Computed values

| formula | space group | case | method | volume [Å³ per atom] | lab value |
|---|---|---|---|---|---|
| trigonal LiMg2 | P-3m1 | +2.25% [11-20] uniaxial strain | DFT-PBEsol | 21.7 | - |
| monoclinic Pb2SeTe | P2/m | P4/mmm atomic arrangement | DFT-PBE | 32.9 | - |
| tetragonal NbVZn6 | P4/mmm | biaxial ε_∥ = +3%, (001) plane | DFT-PBE | 15.0 | - |
| ZrTa8AlC6 | P-6m2 | - | DFT-PBEsol | 13.0 | - |
| bcc tantalum | - | - | DFT-r2SCAN | 18.1 | volume = 18.01 Å³/atom (diffraction) |
| orthorhombic TiTaW2 | Cmm2 | - | PET-OMat-S (machine-learned potential) | 16.8 | - |
| Al2SeS | P3m1 | +1.6% biaxial strain in the (0001) plane | PET-MAD-S 1.6+D3(BJ) (machine-learned potential) | 23.8 | - |
| monoclinic SiHfCN | Cm | - | DFT-r2SCAN | 11.0 | - |
| tetragonal zinc phosphide | - | -3% [110] uniaxial strain | MACE-MPA-0+D3(BJ) (machine-learned potential) | 17.9 | unstrained Zn3P2 (P42/nmc): volume = 18.59 Å³/atom (diffraction) |
| Nb6AlAs | Pm-3 | - | DFT-PBEsol | 16.7 | - |
| Sc2O2Se | I4/mmm | - | rSCAN | 14.8 | - |
| rhombohedral Cd5S2SeTe2 | R3m | -1.5% [0001] uniaxial strain | Stillinger-Weber (force field) | 28.6 | - |
| SnCuO2 | P4mm | - | r²SCAN+D3(BJ) | 15.9 | - |
| Pb2SSe | P4/nmm | - | rev-vdW-DF2 | 27.9 | - |
| WMoTe4 | P21/m | -3.6% uniaxial strain along [010] | r²SCAN+D3(BJ) | 25.7 | - |
| trigonal RhCo4Ni | P3m1 | - | PET-OMat-S (machine-learned potential) | 11.6 | - |
| Ge2Au2Te5 | P-3m1 | - | DFT-PBEsol | 24.8 | - |
| TiSnSe4 | P3m1 | +1.5% uniaxial strain along [0001] | PBE+D3(BJ) | 23.8 | - |
| hexagonal Ga2TeSe | P-6m2 | - | PBE+D3(BJ) | 27.2 | - |
| hexagonal WVS2Te2 | P-6m2 | - | PBE+D3(BJ) | 20.1 | - |
| Ba3TaTi2O9 | P4/mmm | +2% biaxial strain in the (001) plane | DFT-r2SCAN | 13.5 | - |
| tetragonal Hf3ZrO8 | P-4m2 | biaxial ε_∥ = +0.8%, (100) plane | DFT-PBEsol | 11.1 | - |
| hexagonal CdZn2O3 | P63mc | +0.8% [0001] uniaxial strain | DFT-PBEsol | 13.1 | - |
| WZ indium phosphide | - | external pressure of 0.5 GPa | DFT-PBE | 26.3 | InP (F-43m) at ambient pressure: volume = 25.27 Å³/atom (diffraction) |